Cr3Si-type Nb₃Sb, biaxial ε_∥ = -1.2%, (110) plane / r2SCAN meta-GGA / phonon-limited resistivity at 300 K 63.1 μΩ cm; vs experiment: unstrained Nb3Sb (Pm-3n): resistivity = 70 μΩ cm (single crystal, 295 K, spot-welded leads)
Mg₅InZn (P4/mmm, No. 123) / DFT (PBEsol) / phonon-limited resistivity at 300 K 6.7 μΩ cm
Zr₂ZnGa₃ (R3̄m, No. 166) / r2SCAN meta-GGA / phonon-limited resistivity at 300 K 30.5 μΩ cm
fcc Pt, biaxial ε_∥ = +2.25%, (111) plane / r2SCAN meta-GGA / phonon-limited resistivity at 300 K 11.4 μΩ cm; vs experiment: unstrained Pt (Fm-3m): resistivity = 10.6 μΩ cm (bulk)
HfNiSi (I4/mmm, No. 139) / DFT (PBEsol) / phonon-limited resistivity at 300 K 19.1 μΩ cm
ReSi (P213) / r2SCAN meta-GGA / phonon-limited resistivity at 300 K 76.7 μΩ cm
PtCdAgZn (P4mm, No. 99), fixed PtAuAgZn cell / r2SCAN meta-GGA / phonon-limited resistivity at 300 K 6.1 μΩ cm
LiAu₂Si (Fm3̄m, No. 225) / r2SCAN meta-GGA (remark: doubtful) / phonon-limited resistivity at 300 K 36.1 μΩ cm